DFT results

Formula; Space group; experiment; Functional; Result
KNa2YI6; R3, no. 146; -; HSE06; theoretical least direct gap 4.54 eV
Ba2PCl; R-3m, no. 166; density 4.01 g/cm³ (anti-α-NaFeO2 type); HSE06; "theoretical least direct gap 1.95 eV; density 3.97 g/cm³; energy above competing phases -58 meV/atom"
high-temperature monoclinic BiPO4; -; -; HSE06; theoretical least direct gap 5.58 eV
Ba4GaSbO8; Cmmm; -; HSE06; "theoretical least direct gap 4.31 eV; theoretical band gap with spin-orbit coupling 4.31 eV"
ScGa3S6; R3; -; HSE06; theoretical least direct gap 2.21 eV
CuCdVO4; Cmcm; -; HSE06; theoretical least direct gap 2.43 eV
Na3SbO4; P2/c; -; HSE06; theoretical least direct gap 4.15 eV
BaLa2Se4; I-42d, no. 122; -; HSE06; "theoretical least direct gap 2.61 eV; density 6.09 g/cm³; energy above competing phases 12 meV/atom"
alpha-Y2TiO5; -; -; HSE06; theoretical least direct gap 5.33 eV
π-GdBO3; C2/c, no. 15; -; HSE06; theoretical least direct gap 7.01 eV
NaMgRhH6; P-31c, no. 163; -; r2SCAN; theoretical least direct gap 4.07 eV
CaF2; Fm-3m, no. 225; smallest direct gap 12.1 eV (far-UV reflectance); HSE06; theoretical least direct gap 9.72 eV
Zr2Se3S3; Pm, no. 6; -; HSE06; "theoretical least direct gap 1.34 eV; theoretical band gap with spin-orbit coupling 1.21 eV"
Sr3SbBr3; Pm-3m; -; HSE06; theoretical least direct gap 2.29 eV
BaSr2O3; P-3m1; -; HSE06; theoretical least direct gap 4.15 eV
Zn2SnS4; I-4; -; HSE06; theoretical least direct gap 2.58 eV